Calculated properties

Within SevenNet-l3i5 (machine-learned potential), intermetallic Co2Fe3Ni2 [#160] is found to have an elastic stiffness constant C44 of 77.09 GPa, a ν_VRH of 0.336, a polycrystalline P-wave velocity of 6.848 km s⁻¹, a vt (polycrystal) of 3.403 km s⁻¹ and an elastic-constant Debye temperature TD of 508.9 K. Cd5Be2S6Se [#160] was studied in PET-OMat-S+D3(BJ) (machine-learned potential) (remark: without LO-TO splitting), where its maximum zone-center phonon frequency (no LO-TO splitting) equals 625 cm-1. Within r²SCAN, the calcium manganese bismuth oxide Ca3MnBi2O9 [#164] is found to have a crystal density of 5.924 g/cm3, a mean NN distance of 2.121 Å, a length of lattice vector a of 5.688 Å, a c-axis length of 7.375 Å and an avg. NN distance at the Ca site (12 neighbors) of 2.906 Å. C3H6N8 [#2] was studied in r2SCAN+D3(BJ), where its cell volume per atom equals 8.3 Å^3/atom. When it is measured, the volume is 8.57 Å³/atom (150 K, diffraction).